{"compound": "La3SiI5", "space_group": "P-1", "system": "(001) surface, 9.1 Å film", "method": "PBEsol", "electron affinity [eV]": 3.45}
{"compound": "In₂AlAs₃ (indium aluminum arsenide)", "space_group": "I4̄m2", "system": "(100) surface plane, 8.4 Å film", "method": "optB88-vdW", "remark": "doubtful: it includes the strain energy of another functional's geometry", "surface formation energy [J m-2]": 0.68}
{"compound": "ScGaAl2N4", "space_group": "Cm", "method": "PBE", "atomic volume [Å³ per atom]": 11.9}
{"compound": "In₆Ga₂PAs₇", "space_group": "Pm", "system": "Si replacing Ga (Si_{Ga}) (next to 3 As and 1 P), 1 in 4", "method": "r²SCAN", "cell parameter a [Å]": 5.903, "cell length b [Å]": 4.279, "c [Å]": 16.89, "average bond length at the dopant site (4 nearest neighbors) [Å]": 2.411, "change in cell volume per atom [%]": 0.120}
{"compound": "Ge₄Si₃C(112̄0) surface", "space_group": "P3m1", "system": "9.4 Å film", "method": "PBEsol", "surface formation energy [J m-2]": 0.62}
{"compound": "Zr2Fe", "space_group": "I4/mcm", "method": "r²SCAN", "cell parameter a [Å]": 6.226, "c [Å]": 5.748, "experiment": "a = 6.385, c = 5.596 Å (diffraction)"}
{"compound": "BaCaMg2Zn2", "space_group": "Amm2", "method": "PBE", "N(E) within ~0.4 eV of EF [states/eV per atom]": 0.653}
{"compound": "In4AlAs4Sb", "space_group": "I-4", "method": "PBEsol+D3", "computed band gap [eV]": 0.15}
{"compound": "NbCo₂Al intermetallic", "space_group": "P4/mmm", "system": "(110) surface plane, 4.0 Å film", "method": "PBEsol", "N(E) within ~0.2 eV of EF [states/eV per atom]": 1.018}
{"compound": "CoAl₇ intermetallic", "space_group": "P2/m", "method": "MEAM (force field)", "GH [GPa]": 38.37, "modulus of elasticity (Hill average) [GPa]": 101.5, "Hill-averaged Poisson ratio": 0.322, "isotropic aggregate VP [km/s]": 6.599, "transverse acoustic velocity vT in polycrystalline form [km/s]": 3.379, "Debye temperature derived from elastic moduli [K]": 453.9}
{"compound": "CoAl₂ intermetallic", "space_group": "I4/mmm", "system": "(001) surface plane, 8.3 Å film", "method": "PBE", "workfunction [eV]": 3.28}
{"compound": "Rh2O3", "space_group": "R-3c", "system": "(0001) surface, 7.0 Å film", "method": "PBE", "mean NN distance [Å]": 1.994, "vertical distance between the film's topmost and bottommost nuclei [Å]": 5.753, "minimum distance between any two atoms [Å]": 1.938}
{"compound": "luzonite-type InGa₃As₄", "system": "neutral interstitial As (Asᵢ), 32-atom cell", "method": "LDA", "remark": "doubtful: the moment doesn't fit the electron count, so bands are partly filled on this k-mesh", "net spin magnetisation per cell [Bohr magnetons]": 0.823, "largest atomic spin magnetic moment [Bohr magnetons]": 0.255}
{"compound": "α-titanium trichloride", "space_group": "R3̄", "system": "Cd replacing Ti (Cd_{Ti}), 12.5% Cd", "method": "PBE+D3(BJ)", "net spin magnetisation per cell [Bohr magnetons]": 6, "largest atomic spin magnetic moment [Bohr magnetons]": 0.755}
{"compound": "Cu₃Sn intermetallic", "space_group": "P6₃/mmc", "method": "r²SCAN", "atomic volume [Å³ per atom]": 14.1, "experiment": "Cu3Sn (Cmcm): volume = 14.29 Å³/atom (293 K, diffraction)"}
{"compound": "LaYNb₂O₈ (lanthanum yttrium niobium oxide)", "space_group": "C2", "system": "neutral O-site vacancy (V_{O}) (site 4 of 4), 24-atom cell", "method": "HSE06@PBE", "computed widest band gap in the vicinity of the Fermi level [eV]": 3.523, "computed E_gap (HOMO-LUMO) [eV]": 1.841}
{"compound": "Co₂FeSi (cobalt iron silicide)", "space_group": "Fm3̄m", "system": "Ge replacing Si (Ge_{Si}), 25% Ge", "method": "PBE", "cell parameter a [Å]": 5.655, "average bond length at the dopant site (8 nearest neighbors) [Å]": 2.477, "change in cell volume per atom [%]": 1.536}
{"compound": "Si₂GeN₄(010) surface", "space_group": "P2₁/m", "system": "4.4 Å film", "method": "PET-MAD-S 1.6 (machine-learned potential)", "surface formation energy [J m-2]": 2.84}
{"compound": "Ga₄Se₃S", "space_group": "P3m1", "system": "C replacing Ga (C_{Ga}) (site 4 of 4), under +2% of biaxial strain in the (0001) plane, 1 in 16", "method": "PBE+D3(BJ)", "cell parameter a [Å]": 3.813, "c [Å]": 15.29, "average bond length at the dopant site (4 nearest neighbors) [Å]": 2.114, "change in cell volume per atom [%]": -1.669}
{"compound": "SnSi₄ (tin silicide)", "space_group": "C2/m", "method": "r²SCAN", "formation energy per atom [eV per atom]": 0.09}
{"compound": "SnSi11", "space_group": "P-4m2", "system": "Sb substituting for Sn, 1 in 4", "method": "LDA", "computed widest band gap in the vicinity of the Fermi level [eV]": 0.337, "computed E_gap (HOMO-LUMO) [eV]": 0.000}
{"compound": "BaZn₂As₂ (barium zinc arsenide)", "system": "slab cut parallel to the (101) plane, about 8 Å thick (on the ordered crystal's own axes), with Bi for the outermost As", "method": "PBEsol", "workfunction [eV]": 3.65}
{"compound": "rhombohedral barium titanate", "space_group": "R3m", "method": "PBEsol", "cell parameter a [Å]": 5.649, "c [Å]": 6.945, "experiment": "a = 5.654, c = 6.954 Å (diffraction)"}
{"compound": "ScSbSeTe₂", "space_group": "R3m", "system": "ultrathin sheet, 3 layers", "method": "LDA", "remark": "doubtful", "N(E) within ~0.2 eV of EF [states/eV per atom]": 0.193}
{"compound": "cubic germanium monosulfide", "space_group": "Fm3̄m", "method": "MS2", "atomic volume [Å³ per atom]": 19.6, "experiment": "GeS (Pnma): volume = 20.48 Å³/atom (diffraction)"}
{"compound": "Co₂Cu₃ intermetallic", "space_group": "Immm", "method": "PBEsol", "cell parameter a [Å]": 2.445, "cell length b [Å]": 3.667, "c [Å]": 12.24, "ρ [g/cm^3]": 9.338, "mean NN distance [Å]": 2.398, "minimum distance between any two atoms [Å]": 2.328}
{"compound": "Ca₃NAs", "space_group": "Pm3̄m", "method": "WC", "atomic volume [Å³ per atom]": 20.9, "experiment": "Ca3NAs (Pnma): volume = 21.59 Å³/atom (diffraction)"}
{"compound": "In2Ga2AsP3", "space_group": "Fmm2", "method": "PBEsol", "average distance from P to its 4 nearest neighbors [Å]": 2.457}
{"compound": "MgCdTe₂ (magnesium cadmium telluride)", "space_group": "P3m1", "system": "(112̄0) surface plane, 9.2 Å film", "method": "PBEsol", "surface formation energy [J m-2]": 0.29}
{"compound": "AuPdZn₂ intermetallic", "space_group": "Fm3̄m", "system": "(110) surface plane, 4.4 Å film", "method": "r²SCAN", "remark": "doubtful", "N(E) within ~0.2 eV of EF [states/eV per atom]": 0.293}
{"compound": "K3SO2", "space_group": "P3", "method": "PBE", "ρ [g/cm^3]": 2.164, "mean NN distance [Å]": 2.177, "cell parameter a [Å]": 7.746, "c [Å]": 5.355, "⟨dNN⟩ for S [Å]": 1.702, "⟨dNN⟩ for O [Å]": 1.625}
{"compound": "GaAl₂N₃ (gallium aluminum nitride)", "space_group": "Cmc2₁", "system": "neutral N-site vacancy (V_{N}) (site 2 of 3), 48-atom cell", "method": "r²SCAN", "net spin magnetisation per cell [Bohr magnetons]": 1, "largest atomic spin magnetic moment [Bohr magnetons]": 0.069}